* CoBr3 (C2/m), on the lattice of RhBr3: GW (G0W0 from HSE06) calculated minimum direct band gap 3.702 eV
* In6P3AsSb2 (P3m1): r²SCAN0 calculated minimum direct band gap 0.687 eV
* Cs2AgBiBr6 (Fm-3m), at 6 GPa: r2SCAN calculated minimum direct band gap 2.687 eV; vs experiment: Cs2AgBiBr6 (Fm-3m): smallest direct gap = 2.5 eV (film, optical absorption)
* tetragonal CaMoS4 (I4_1/a): PBE0@PBE calculated minimum direct band gap 2.091 eV
* ZrSe3 (P21/m), -2% uniaxial strain along [010]: optB86b-vdW calculated minimum direct band gap 0.438 eV
* antifluorite Li2O, uniaxial strain ∥ [111]: +1.5%: GW (G0W0 from PBE) calculated minimum direct band gap 7.748 eV
* triclinic KBr3 (P-1): HSE06 calculated minimum direct band gap 2.720 eV
* rhombohedral Sn3SSe5 (R3): GW (G0W0 from HSE06) calculated minimum direct band gap 1.808 eV; vs experiment: Sn3SSe5 (alloy, P-3m1): optical gap = 1.41 eV (300 K, piezoreflectance)
* wurtzite CdS (P63mc), +1% uniaxial strain along [11-20]: HSE06 calculated minimum direct band gap 1.971 eV; vs experiment: unstrained CdS (greenockite, P63mc): band gap = 2.4 eV
* brownmillerite-type Sr2In2O5, biaxially strained by +2.4% in the (100) plane, cell otherwise fixed: HSE06 calculated minimum direct band gap 2.244 eV
* trigonal LiHgBiF6 (P3), uniaxial strain ∥ [0001]: +0.5%: HISS calculated minimum direct band gap 6.304 eV
* Ag2Al2Se3Te (C2), -3% biaxial strain in the (001) plane, other dimensions held: HSE06 calculated minimum direct band gap 2.400 eV